Crystal  Space group  Functional  Result  experimental value
Ba3FeGe5O14  C2  r2SCAN+U  gap slope with pressure -8.8 meV/GPa; calculated gap slope with log volume 0.75 eV; calculated least direct gap slope with log volume 0.96 eV; log moment slope with log volume 0.00; hydrostatic bulk modulus 84.9 GPa  -
Li2ZnSnSe4  Pc  r²SCAN  gap slope with pressure 40.6 meV/GPa; calculated gap slope with log volume -1.41 eV; calculated least direct gap slope with log volume -1.41 eV; hydrostatic bulk modulus 34.8 GPa  -
K3P11  Pbcn  r2SCAN+rVV10  gap slope with pressure -130 meV/GPa; calculated gap slope with log volume 1.97 eV; calculated least direct gap slope with log volume 1.73 eV; hydrostatic bulk modulus 15.1 GPa  -
Mn2ZrGe4O12  P4/nbm  r2SCAN+U  gap slope with pressure -21.6 meV/GPa; calculated gap slope with log volume 3.08 eV; calculated least direct gap slope with log volume 3.08 eV; log moment slope with log volume 0.04; hydrostatic bulk modulus 142 GPa  -
CsIO4  Pnma  r²SCAN  gap slope with pressure -14.5 meV/GPa; calculated gap slope with log volume 0.24 eV; calculated least direct gap slope with log volume 0.23 eV; hydrostatic bulk modulus 16.4 GPa  -
CuC4ONH7Cl  C2/m  r2SCAN+rVV10  gap slope with pressure -42.2 meV/GPa; calculated gap slope with log volume 0.59 eV; calculated least direct gap slope with log volume 0.40 eV; hydrostatic bulk modulus 14.0 GPa  -
CaZn2(AsO4)2  P-1  r²SCAN  gap slope with pressure 33.6 meV/GPa; calculated gap slope with log volume -1.92 eV; calculated least direct gap slope with log volume -2.06 eV; hydrostatic bulk modulus 57.0 GPa  -
CuAs2O6  C2/c  r²SCAN  gap slope with pressure -14.4 meV/GPa; calculated gap slope with log volume 0.91 eV; calculated least direct gap slope with log volume 0.93 eV; log moment slope with log volume -0.16; hydrostatic bulk modulus 62.8 GPa  -
SrTaO2N  C2221  r²SCAN  gap slope with pressure 14.3 meV/GPa; calculated gap slope with log volume -2.67 eV; calculated least direct gap slope with log volume -4.11 eV; hydrostatic bulk modulus 187 GPa  -
cotunnite SrF2  -  r²SCAN  gap slope with pressure 96.1 meV/GPa; calculated gap slope with log volume -7.05 eV; calculated least direct gap slope with log volume -7.05 eV; hydrostatic bulk modulus 73.4 GPa  bulk modulus 74 GPa (powder, diamond-anvil X-ray diffraction)
Li4Ca(BO3)2  Pnnm  r²SCAN  gap slope with pressure 60.5 meV/GPa; calculated gap slope with log volume -5.19 eV; calculated least direct gap slope with log volume -5.36 eV; hydrostatic bulk modulus 85.8 GPa  -
Ba3HfSn2O9  P-3m1  r²SCAN  gap slope with pressure 78.9 meV/GPa; calculated gap slope with log volume -12.9 eV; calculated least direct gap slope with log volume -13.4 eV; hydrostatic bulk modulus 163 GPa  -
C13H14N2O3S  P-1  r2SCAN+rVV10  gap slope with pressure -144 meV/GPa; calculated gap slope with log volume 1.88 eV; calculated least direct gap slope with log volume 1.74 eV; hydrostatic bulk modulus 13.0 GPa  -
Ba2Sr2Sb2O  I4/mmm  r2SCAN+rVV10  gap slope with pressure -50.7 meV/GPa; calculated gap slope with log volume 2.18 eV; calculated least direct gap slope with log volume 2.18 eV; hydrostatic bulk modulus 43.0 GPa  -
AlGeO3  P-31m  r²SCAN  gap slope with pressure 85.0 meV/GPa; calculated gap slope with log volume -12.1 eV; calculated least direct gap slope with log volume -12.1 eV; hydrostatic bulk modulus 142 GPa  -
CuInGa4Te8  P-42m  r2SCAN+rVV10  gap slope with pressure 17.6 meV/GPa; calculated gap slope with log volume -0.66 eV; hydrostatic bulk modulus 37.5 GPa  -
RbGeBr3  R3m  r2SCAN+rVV10  gap slope with pressure -540 meV/GPa; calculated gap slope with log volume 7.53 eV; calculated least direct gap slope with log volume 7.53 eV; hydrostatic bulk modulus 13.9 GPa  -
AuF4  Fdd2  r²SCAN  gap slope with pressure 9.5 meV/GPa; calculated gap slope with log volume -0.26 eV; calculated least direct gap slope with log volume -0.14 eV; log moment slope with log volume -0.08; hydrostatic bulk modulus 27.4 GPa  -
Ag2WO4  Pnnm  r²SCAN  gap slope with pressure -159 meV/GPa; calculated gap slope with log volume 8.62 eV; calculated least direct gap slope with log volume 8.15 eV; hydrostatic bulk modulus 54.3 GPa  -
CaAlSiO4(OH)  P212121  r²SCAN  gap slope with pressure 71.3 meV/GPa; calculated gap slope with log volume -10.3 eV; calculated least direct gap slope with log volume -10.7 eV; hydrostatic bulk modulus 144 GPa  -
SrHg2O2Cl2  P21/c  r²SCAN  gap slope with pressure -13.2 meV/GPa; calculated gap slope with log volume 0.60 eV; calculated least direct gap slope with log volume 0.85 eV; hydrostatic bulk modulus 45.3 GPa  -
CrSiSe3  R-3  r2SCAN+rVV10  gap slope with pressure 0.3 meV/GPa; calculated gap slope with log volume -0.01 eV; calculated least direct gap slope with log volume 0.22 eV; log moment slope with log volume 0.18; hydrostatic bulk modulus 28.9 GPa  -
CsAs4F13  I-4  r²SCAN  gap slope with pressure -30.8 meV/GPa; calculated gap slope with log volume 0.47 eV; calculated least direct gap slope with log volume 0.33 eV; hydrostatic bulk modulus 15.3 GPa  -
Sr2AlV11O22  Amm2  r2SCAN+U  gap slope with pressure -13.2 meV/GPa; calculated gap slope with log volume 2.47 eV; calculated least direct gap slope with log volume 2.49 eV; log moment slope with log volume 0.23; hydrostatic bulk modulus 187 GPa  -